rhombohedral H₄SnNCl₃ (R3, #146) by PBEsol -> volume 18.7 Å³/atom
tetragonal Ir₆WTi (P4/mmm, #123) by PBEsol -> volume 14.2 Å³/atom
WSe3 (Im-3) by GFN1-xTB (tight binding) -> volume 20.6 Å³/atom
cubic TaGaBa₂O₆ (Fm3̄m, #225) by PBEsol -> volume 13.0 Å³/atom
BaGeTeO6 (P-6c2) by r2SCAN -> volume 14.7 Å³/atom
tetragonal CdMgBa₄ (P4/mmm, #123) by PBEsol -> volume 45.0 Å³/atom
rhombohedral MgGeO₃ (R32, #155) by PET-OMat-S (machine-learned potential) -> volume 10.0 Å³/atom [measured: MgGeO3 (C2/c): volume = 10.88 Å³/atom (293 K, diffraction)]
orthorhombic Ru₂O₃ (Immm, #71) by GFN1-xTB (tight binding) -> volume 12.0 Å³/atom
trigonal Ge₂Te₃ (P3̄1m, #162) by rVV10 -> volume 30.8 Å³/atom
HgTe (F-43m), at 8 GPa by BLYP -> volume 33.3 Å³/atom [measured: HgTe (F-43m) at ambient pressure: volume = 34.01 Å³/atom (diffraction)]
cubic InIrZrMg (F4̄3m, #216) by LDA -> volume 17.2 Å³/atom
tetragonal BiAu₂CuSe₄ (I4̄2m, #121) by r2SCAN -> volume 26.1 Å³/atom
trigonal InCuSe₂ (P3m1, #156) by optB88-vdW -> volume 25.4 Å³/atom [measured: InCuSe2 (I-42d): volume = 24.30 Å³/atom (293 K, diffraction)]
trigonal Al₃In₃PAs₅ (P3m1, #156) by r2SCAN -> volume 25.1 Å³/atom
tetragonal PtPdTi₂Ge₂ (P4̄m2, #115) by r2SCAN -> volume 17.4 Å³/atom
trigonal HgLiSBr (P3m1, #156) by PET-OMat-S (machine-learned potential) -> volume 26.9 Å³/atom
GeO2 (Cc) by PBEsol -> volume 16.3 Å³/atom [measured: GeO2 (P42/mnm): volume = 9.26 Å³/atom (diffraction)]
rhombohedral MoV₄ (R3̄m, #166) by HSE06 -> volume 13.5 Å³/atom
chalcopyrite AlAgSe₂, P = 1.5 GPa by PBEsol -> volume 23.5 Å³/atom [measured: AlAgSe2 (I-42d) at ambient pressure: volume = 23.83 Å³/atom (diffraction)]
tetragonal WTaHf₂Si₂ (P4̄m2, #115) by r2SCAN+SOC -> volume 17.2 Å³/atom
YScAlN3 (P3m1) by LDA -> volume 11.0 Å³/atom
dehydroxylated pyrophyllite (Al₂Si₄O₁₁) (P1̄, #2) by HSE06+D3(BJ) -> volume 12.7 Å³/atom [measured: volume = 13.02 Å³/atom (diffraction)]
monoclinic YBO₃ (P2₁/m, #11) by PBEsol -> volume 11.0 Å³/atom [measured: YBO3 (Cmcm): volume = 10.89 Å³/atom (diffraction)]
orthorhombic Sn₂Pb₂SSe₃ (Pmm2, #25), uniaxial [010] strain of -0.75% by WC -> volume 27.1 Å³/atom
orthorhombic AlCd₄ (Immm, #71) by PBEsol -> volume 20.3 Å³/atom
cubic AlNaFr₂F₆ (Fm3̄m, #225) by r2SCAN -> volume 16.8 Å³/atom
CdZn6Se7 (R3m) by PET-OMAD-S (machine-learned potential) -> volume 23.1 Å³/atom
orthorhombic H₂HgNCl (Pmma, #51), uniaxial [010] strain of +0.5% by LDA -> volume 13.8 Å³/atom
monoclinic K₂HOCl (P2₁/m, #11) by MACE-MPA-0 (machine-learned potential) -> volume 22.0 Å³/atom
rhombohedral WSSe (R3m, #160), biaxially strained by +1.5% in the (0001) plane by rev-vdW-DF2 -> volume 19.7 Å³/atom
TaTiMo2 (C2/m) by r2SCAN+D3(BJ)-ATM+SOC -> volume 16.2 Å³/atom
orthorhombic AuInAg (Ima2, #46) by PET-OMAD-S (machine-learned potential) -> volume 19.0 Å³/atom